At the DFT-LDA level, hexagonal ZrCo6Si2Ge4 (P-6m2) shows an average volume per atom of 12.1 Å³ per atom. According to SevenNet-0 (machine-learned potential), monoclinic Au3Ag4In5 (Cm) (under biaxial strain of -2.25% in the (010) plane) has an average volume per atom of 20.7 Å³ per atom. According to GGA-PBE, monoclinic Mg3Pb3Zn2S8 (C2/m) has an average volume per atom of 21.4 Å³ per atom. At the PET-OMat-S (machine-learned potential) level, monoclinic ScGa2PO7 (Cm) (uniaxial strain ∥ [010]: -1.5%) shows an average volume per atom of 12.1 Å³ per atom. According to PET-OMat-S (machine-learned potential), rhombohedral Sn2GeSi (R3m) (under biaxial strain of +1.2% in the (0001) plane) has an average volume per atom of 29.6 Å³ per atom. According to PET-OMat-S (machine-learned potential), tetragonal Sm2CuS4 (I4/mmm) has an average volume per atom of 20.9 Å³ per atom. Experiment gives unstrained Os (P63/mmc) a volume of 13.98 Å³/atom (diffraction). At the GGA-PBEsol level, hexagonal osmium (P6_3/mmc) (uniaxial strain ∥ [11-20]: +1%) shows an average volume per atom of 14.0 Å³ per atom. At the GGA-PBEsol level, Ca2Br3Cl (Pm) (+2.4% uniaxial strain along [001]) shows an average volume per atom of 30.9 Å³ per atom. According to GGA-PBEsol, AgInSeS (I212121) has an average volume per atom of 25.5 Å³ per atom. According to GGA-PBEsol, monoclinic TaNbO5 (P2/m) has an average volume per atom of 13.8 Å³ per atom. Experiment gives K3Bi (P63/mmc) a volume of 45.17 Å³/atom (diffraction). At the SevenNet-l3i5+D3(BJ) (machine-learned potential) level, cubic K3Bi (Fm-3m) shows an average volume per atom of 38.9 Å³ per atom. According to MACE-MPA-0 (machine-learned potential), monoclinic Pb3Si4C5Ge2 (Cm) has an average volume per atom of 16.9 Å³ per atom. At the GGA-PBEsol level, rhombohedral HfFe3 (R-3m) shows an average volume per atom of 13.2 Å³ per atom. According to DFT-LDA, orthorhombic NbWGe2 (Pmmm) (at a pressure of 3 GPa) has an average volume per atom of 15.4 Å³ per atom. At the LDA+U level, trigonal Cu2InAlSe4 (P-3m1) shows an average volume per atom of 23.6 Å³ per atom. At the GGA-PBEsol level, monoclinic Al2WMo (C2/m) (under biaxial strain of +1% in the (001) plane) shows an average volume per atom of 15.2 Å³ per atom.